Simulation summary

PBEsol gives ZnNi2O4 spinel ((111) in-plane biaxial strain of -2%) a total magnetic moment per atom of 0.28 μ_B/atom.
PET-OMat-S (machine-learned potential) predicts that GeSi2C3 (I-4m2) (remark: without LO-TO splitting) has a top zone-centre optical mode of 821 1/cm.
PBE+D3 gives Ba3Cu3SiGe2 (R32) a D(E) averaged from about 0.2 eV below to about 0.2 eV above E_F of 0.673 states/eV per atom.
MACE-MPA-0 (machine-learned potential) gives HfRuB (P-62m) a frequency of the lowest Γ-point optical mode (negative values denote imaginary frequencies) of 112.3 1/cm.
PBEsol gives YAl3 (Pm-3m) (using the YPt3 cell parameters) a B_0 of 128 GPa.
EAM (force field) predicts that PtCu2 (P-3m1) ((0001) in-plane biaxial strain of +0.5%) has a frequency of the lowest Γ-point optical mode (negative values denote imaginary frequencies) of 71.08 1/cm.
PBE+D3(BJ) predicts that Zn4Sn2SiGeO12 (R3) (external pressure of 10 GPa) has an effective mass of electrons of 0.23 m₀.
PBE predicts that CaTiO3 (P4mm) has a cell volume per atom of 12.7 Å³ per atom. When CaTiO3 (Pnma) is measured, the volume is 11.18 Å³/atom (diffraction).